According to mBJ, Tl₂SiF₆ (Fm-3m, #225) has a calculated E_gap of 6.49 eV. According to HSEsol, AuCrO₂ (gold chromium oxide) (C2/m, #12) has a calculated E_gap of 2.01 eV. According to PBE0@PBE, Ga₄PAs₃ (Amm2, #38) (under biaxial strain of +3% in the (001) plane) has a calculated E_gap of 1.74 eV. Experimentally, Ga4PAs3 (alloy, F-43m) has a band gap of 1.72 eV (film, photoluminescence). According to HSE06@PBE, γ-In2Se3 (P61) has a calculated E_gap of 1.82 eV. As measured, it has a band gap of 1.81 eV (γ). According to HSE06, PbTi₃O₈ (lead titanium oxide) (Cmmm, #65) has a calculated E_gap of 2.51 eV. At the PBEsol level, Cd₃Zn₃Se₂Te₄ (P3m1, #156) (+1% uniaxial strain parallel to [1-100]) (remark: doubtful: the gap is so narrow that the bands may be crossed or inverted) shows a calculated E_gap of 0.03 eV. At the PBE0 level, Ga₃Al₂Sb₅ (gallium aluminum antimonide) (I-4m2, #119) shows a calculated E_gap of 1.34 eV. In the lab, Al0.4Ga0.6Sb (alloy, F-43m) shows a band gap of 1.16 eV (300 K, cast ingot, p-type 8.6e17 to 2.8e18 cm-3, optical). At the PBEsol level, BaSrMnWO₆ (F-43m, #216) (at 12 GPa) shows a calculated E_gap of 0.00 eV. According to HSE06@PBE, BAl₃As₄ (Amm2, #38) (under biaxial strain of -1.5% in the (100) plane) has a calculated E_gap of 1.15 eV. At the PBE level, NiAs-type NiS (initial space group P63mc) shows a calculated E_gap of 0.00 eV. Experiment gives it a band gap of 0.15 eV (hexagonal NiAs-type, low-temperature phase, single crystal, optical reflectivity). At the PBE+D3(BJ) level, In₂GeSiO₇ (Cm, #8) shows a calculated E_gap of 2.57 eV. According to r²SCAN+rVV10, Ni₄GeSi₃ (Pm, #6) (under biaxial strain of +2.4% in the (001) plane) has a calculated E_gap of 0.00 eV. At the LDA level, marcasite-type FeSe₂ (remark: doubtful: the k-points may have missed a band edge, or a crossing of bands) shows a calculated E_gap of 0.34 eV. Measurements on it find a band gap of 0.9 eV. At the PBEsol+U level, LaRu₂Ge₂ (lanthanum ruthenium germanide) (I4/mmm, #139) shows a calculated E_gap of 0.00 eV. At the HSE06 level, β-InSe shows a calculated E_gap of 1.12 eV. Experimentally, it has a band gap of 1.27 eV (300 K, optical absorption). According to MS2, B20 RuSi has a calculated E_gap of 0.35 eV. When it is measured, the band gap is 0.31 eV (activated resistivity).